Simulation summary

Compound; Space group; Case; Functional; Remark; Calculated energy band gap [eV]; lab value
Sr2La3Nb3O14; C2; -; hybrid DFT (HSE06); -; 4.65; -
Cu2BeSiS4; I-4; -; hybrid DFT (HSE06); -; 3.06; -
HfBeGe; P-6m2; -; DFT-PBEsol; -; 0.00; -
AgTa3O8; Ibam; -; hybrid DFT (HSE06); -; 3.80; -
delafossite AgScO2; -; -; DFT (r2SCAN); -; 2.52; optical gap = 3.8 eV (powder, diffuse reflectance)
diamond cubic Si; Fd-3m; -; hybrid DFT (HSE06); -; 1.14; band gap = 1.1 eV (crystalline)
calcite-type TmBO3; -; -; hybrid DFT (HSE06); 4f levels left out; 7.10; -
RaCdSiS4; Ama2; -; TASK; -; 4.35; -
Na2PdP2; Cmcm; -; TASK; -; 0.86; -
α-SrCN2; -; -; HSEsol; -; 4.77; -
WAlB MAB phase; -; -; DFT-PBEsol; -; 0.00; -
CaGa2N2; P63/mmc; -; hybrid DFT (HSE06); -; 2.42; -
AlN; R-3c; -; hybrid DFT (HSE06); -; 3.10; AlN (wurtzite, P63mc): band gap = 6.2 eV (298 K)
Cs2NaAs3O9; P63/m; -; DD-r²SCANH with spin-orbit coupling; -; 7.57; -
Li2CuVS4; P222; -; hybrid DFT (HSE06); -; 1.96; -
BaSn2P2; R-3m; treated as non-magnetic; DFT (r2SCAN); -; 0.11; -
Cs4FeRuO6; P-1; -; r²SCAN+U; -; 0.72; -
CdBe2Te3; Cc; -; hybrid DFT (HSE06); -; 2.69; -
half-Heusler ScPdBi; F-43m; -; DFT (r2SCAN); -; 0.25; -
Rb2PtSe2; Immm; -; hybrid DFT (HSE06); -; 2.06; -
MgO; Fm-3m; -; hybrid DFT (HSE06); -; 6.61; band gap = 7.7 eV (rock salt)
BeTeO4; I-4; -; DFT (r2SCAN); -; 3.51; -
Mg2TeS; R3m; -; hybrid DFT (HSE06); -; 2.35; -
MgSnVO3F3; Pca21; -; hybrid DFT (HSE06); -; 2.94; -
Dy3O4F; R-3m; -; hybrid DFT (HSE06); 4f levels left out; 5.91; -
Mg2Ni; Cmcm; -; DFT (r2SCAN); -; 0.00; -
Sr3Ca6Sn2GeS12; P3m1; -; hybrid DFT (HSE06); -; 1.38; -
CdIn2GeP4; I-42m; -; hybrid DFT (HSE06); -; 1.52; -
PbPt2Al4O11; P63mc; -; DFT (r2SCAN); -; 1.46; -
α-Bi2O2(SeO3); -; -; DD-r²SCANH with spin-orbit coupling; -; 4.38; -
Co2Al4O9; P-3c1; -; GW (G0W0@r²SCAN); -; 3.05; -
Al5SiO2N5; P63mc; -; hybrid DFT (HSE06); -; 3.45; -